crystal & symmetry & case & functional & remark & calculated direct band gap [eV] & measured \\
\hline
ordered Hf$_{0.5}$Ti$_{0.5}$O$_{2}$(100) & Pmn2$_{1}$ & film thickness 3.9 Å & HSE06 & - & 5.911 & - \\
InSe & R3m & freestanding sheet, 1 monolayer & LDA & - & 1.610 & bulk InSe (rhombohedral, R3m): smallest direct gap 1.35 eV \\
zinc-blende HfC & F$\bar{4}$3m & - & HSE06@PBE & - & 1.009 & - \\
ordered Sc$_{0.25}$Al$_{0.75}$N(010) & Cm & film thickness 6.5 Å & PBE & - & 2.540 & - \\
wurtzite MgTe(10$\bar{1}$0) & - & film thickness 7.9 Å & HSE06@PBE & - & 3.297 & bulk MgTe (β, wurtzite, P63mc): band gap 3.49 eV (direct) \\
ordered In$_{0.5}$Ga$_{0.5}$Se & P6$_{3}$mc & freestanding sheet, 1 monolayer & LDA & - & 1.535 & - \\
InBr & Cmcm & freestanding sheet, 1 monolayer & HSE06@PBE & - & 3.227 & bulk InBr (Cmcm): smallest direct gap 2.33 eV (2 K, polarised reflection) \\
wurtzite InP(11$\bar{2}$0) & - & film thickness 6.2 Å & r2SCAN & - & 1.828 & InP (P63mc): band gap 1.42 eV (nanostructure, 300 K, photoluminescence) \\
HInO$_{2}$(100) & Pmn2$_{1}$ & film thickness 8.2 Å & HSE06@PBE & - & 3.187 & HInO2 (Pmn21): optical gap 3.7 eV (at an unstated temperature, by diffuse reflectance, on a powder) \\
ordered Si$_{0.5}$Sn$_{0.5}$ & R$\bar{3}$m & - & PBEsol & - & 0.496 & - \\
Si$_{2}$N$_{2}$O & Cmc2$_{1}$ & - & HSE06 & - & 6.578 & - \\
PbHgSeTe & P6$_{3}$mc & freestanding sheet, 2-layer slab & HSEsol & doubtful: the step to a band edge, which was taken from another method's bands, may not hold here & 0.749 & - \\
In$_{2}$GaAlP$_{4}$(010) & Cm & film thickness 8.0 Å & HSE06@PBE & - & 2.572 & - \\
wurtzite BP & - & - & HSE06@PBE & - & 3.597 & BP (F-43m): smallest direct gap 4.25 eV (film, photo- and electroreflectance) \\
B1 AlN(001) & - & film thickness 6.1 Å & HSE06 & - & 4.243 & AlN (F-43m): smallest direct gap 5.93 eV (film, spectroscopic ellipsometry) \\
SnPtS$_{4}$ & P2/m & - & LDA & - & 0.899 & - \\
ordered RuGe$_{0.5}$Si$_{0.5}$(001) & P2$_{1}$ & film thickness 9.7 Å & HSE06 & - & 0.556 & bulk RuGe0.5Si0.5 (alloy, P213): band gap 0.2 eV (electrical transport) \\
Cd$_{3}$SeTe$_{2}$(100) & I$\bar{4}$m2 & film thickness 9.0 Å & AM05 & - & 1.528 & - \\
Mg2PCl & P-6m2 & (11-20) surface, 9.0 Å film & HSE06@PBE & - & 2.665 & - \\
Sn$_{3}$SSe$_{2}$(10$\bar{1}$0) & P$\bar{3}$m1 & film thickness 7.2 Å & HSE06 & - & 1.267 & - \\
diamond cubic Si & Fd-3m & (110) surface, 9.7 Å film, hydrogen-capped & PBEsol & - & 0.965 & bulk Si (Fd-3m): smallest direct gap 3.4 eV (298 K, at Γ) \\
ordered NaCl$_{0.5}$Br$_{0.5}$ & R$\bar{3}$m & - & HSE06@PBE & - & 5.691 & - \\
Mg5Se2Te3 & C2/m & (100) surface, 13.7 Å film & PBE & - & 1.172 & - \\
B1 LiF(001) & - & film thickness 9.8 Å & LDA & - & 7.257 & bulk LiF (Fm-3m): band gap 14.2 eV \\
β-Si$_{3}$N$_{4}$(0001) & - & film thickness 4.3 Å & PBEsol+D3(BJ) & - & 1.320 & bulk Si3N4 (Fd-3m): band gap 4.85 eV (powder, soft X-ray emission and absorption) \\
zinc-blende CdSe(110) & - & film thickness 4.3 Å & PBEsol & - & 1.885 & bulk CdSe (zincblende, F-43m): band gap 1.67 eV \\
PbCdSSe & R3m & - & LDA & - & 1.175 & - \\
Ga5As2Sb3 & - & (100) film, about 8 Å thick ({110} on the underlying cubic axes) & HSE06 & - & 1.353 & - \\
orthorhombic perovskite LaScO$_{3}$ & - & - & PBEsol & - & 3.973 & band gap 6.0 eV (onset of optical conductivity) \\
zinc-blende GaP(110) & F$\bar{4}$3m & film thickness 7.7 Å & HSE06@PBE & - & 2.517 & bulk GaP (F-43m): smallest direct gap 2.78 eV (298 K, at zone centre) \\
MgCdSSe & R3m & (11-20) surface, 6.2 Å film & HSE06 & - & 3.229 & - \\
ordered InSe$_{0.5}$S$_{0.5}$ & R3m & freestanding sheet, 1 monolayer & PBE0@PBE & - & 3.291 & - \\